formula & symmetry & case & lab value & method & remark & ionization potential [eV] \\
\hline
LiNbO3 & C2/c & (001) surface, 4.9 Å film & - & WC & - & 6.19 \\
GeBiSbTe4 & R3m & sheet, 2 layers & - & HSEsol & doubtful & 5.10 \\
GaAl$_2$Sb$_3$(010) slab & Imm2, No. 44 & 13.0 Å thick film & - & HSE & - & 5.12 \\
ZrPtS2Se2 & Pm & sheet, 1 layer & - & rev-vdW-DF2 & doubtful & 6.01 \\
ordered Ga$_{0.75}$Al$_{0.25}$N(11$\bar{2}$0) slab & P3m1, No. 156 & 8.0 Å thick film & - & GGA-PBEsol & - & 5.71 \\
LaSO(110) slab & Cmce, No. 64 & 13.4 Å thick film & - & r²SCAN & - & 3.70 \\
2H-WTe2 & P63/mmc & sheet, 1 layer & - & SCAN & - & 4.78 \\
GaAl$_2$P$_3$(11$\bar{2}$0) slab & P3m1, No. 156 & 3.9 Å thick film & - & HSE06@PBE & - & 6.36 \\
alpha-GeSe & - & free-standing 2D crystal, 2L & GeSe (orthorhombic layered, Pnma): ionisation energy 5.48 eV (XPS) & rev-vdW-DF2 & - & 4.70 \\
zinc-blende Si$_{0.5}$Ge$_{0.5}$(110) slab & F$\bar{4}$3m, No. 216 & 3.9 Å thick hydrogen-passivated film & - & GGA-PBEsol & - & 4.97 \\
chalcopyrite ZnSiP2 & I-42d & (110) surface, 5.7 Å film & - & r²SCAN & - & 5.69 \\
NaMgAs(001) slab & P4/nmm, No. 129 & 7.2 Å thick film & - & GGA-PBE & - & 3.02 \\
ordered In$_{0.4}$Ga$_{0.6}$Sb(100) slab & Imm2, No. 44 & 4.4 Å thick film & - & HSE & - & 5.26 \\
Mg$_5$CdO$_6$(100) slab & C2/m, No. 12 & 4.6 Å thick film & - & GGA-PBE & - & 3.80 \\
ordered SnS$_{0.5}$Se$_{0.5}$ & Amm2, No. 38 & free-standing 2D crystal, 2L & - & rev-vdW-DF2 & doubtful & 4.34 \\
Ga5P3As2 & R3m & (11-20) surface, 7.9 Å film & - & r²SCAN+D4 & - & 5.45 \\
KAgBr$_2$(10$\bar{1}$0) slab & P$\bar{3}$m1, No. 164 & 11.0 Å thick film & - & PW91 & - & 5.49 \\
ZnWO4 & P2/c & (001) surface, 7.4 Å film & - & GGA-PBEsol & - & 7.60 \\
tetragonal TlInSe$_2$(101) slab & - & 5.2 Å thick film & - & HSE06@PBE & - & 5.11 \\
Cs$_2$SnBrCl$_5$(100) slab & I4mm, No. 107 & 3.7 Å thick film & - & GGA-PBEsol & - & 6.82 \\
tetragonal WO$_3$(100) slab & P4/ncc, No. 130 & 13.1 Å thick film & - & vdW-DF-cx & - & 8.32 \\
alpha-quartz GeO$_2$(0001) slab & P3$_1$21, No. 152 & 7.6 Å thick film & - & HSE06@PBE & - & 9.61 \\
Ca$_3$BN$_3$(110) slab & P4/mmm, No. 123 & 12.5 Å thick film & - & GGA-PBE & - & 2.27 \\
ordered W$_{0.8}$Mo$_{0.2}$S$_2$ & Cm, No. 8 & free-standing 2D crystal, 2L & - & PBE+D3(BJ) & doubtful & 5.31 \\